Formula  Symmetry  System  observed  Theory  Remark  Energy of formation [eV per atom]
Ge1 S1 Se1 Sn1  #160  -  -  SevenNet-l3i5 (machine-learned potential)  -  -0.32
As1 Au1 P2 Se7  #5  -  -  DFT-PBEsol  -  0.08
Ag3Au2InSn2  Pm  -  -  DFT-r2SCAN  -  -0.04
Na2MnCoAs2  P-4m2  -  -  DFT-PBE  doubtful: it includes the strain energy of another functional's geometry  -0.33
Hf1 Mo2 N4 Zr1  #25  -  -  DFT-r2SCAN  -  -1.20
Nb1 Re3  #65  -  -  DFT-PBEsol  -  0.10
BaTiTe3  P63/mmc  -  -  MS2  doubtful: it includes the strain energy of another functional's geometry  -1.14
HfZrTi2Si4  Pmmm  -  -  vdW-DF-C09  doubtful: it includes the strain energy of another functional's geometry  -0.57
γ-TiCu  P4/nmm  -  formation enthalpy = -19.2 kJ/mol (powder, high-temperature calorimetry)  SevenNet-0 (machine-learned potential)  -  -0.17
Al1 Ga1 P1 Sb1  #156  -  -  MACE-MPA-0 (machine-learned potential)  -  -0.25
Na1 P1 S1 Se1  #160  -  -  revPBE+D3(BJ)  doubtful: it includes the strain energy of another functional's geometry  -0.50
C1 N3 Nb4  #156  P3m1 order with 25% unlike pairs  -  DFT (LDA)  -  -1.16
Cr1 N2 Zr1  #187  -  -  DFT-PBE  -  -0.81
Nb1 W1  #166  -  -  DFT-PBE  -  0.41
Ca1 O5 Pb1 Se1 Ti2  #38  -  -  DFT-r2SCAN  -  -2.63
Ge3 O2 S2 Ti3  #5  -  -  LAK  doubtful: it includes the strain energy of another functional's geometry  -0.98
Al1 As6 Ga5  #156  -  -  PET-OMat-S (machine-learned potential)  -  -0.36
Nb1 Se1 Te1  #164  -  -  PBE+D3(BJ)  -  -0.63
Mg1 O3 Zn2  #164  -  -  DFT (LDA)  doubtful: it includes the strain energy of another functional's geometry  -1.97
Mo2 Se8 V1 W1  #187  -  -  PBE+D3(BJ)  -  -0.66
FePt2Ni2  Imm2  -  -  r2SCAN+rVV10  doubtful: it includes the strain energy of another functional's geometry  -0.14
O6 Pb1 Sn1 Sr2  #123  -  -  DFT-PBE  doubtful: it includes the strain energy of another functional's geometry  -1.76
Pt1 S2 Se2 Sn1  #6  -  -  PBE+D3(BJ)  -  -0.45
Ge2 Pb1 Se1 Te2  #1  -  -  DFT-PBEsol  -  -0.21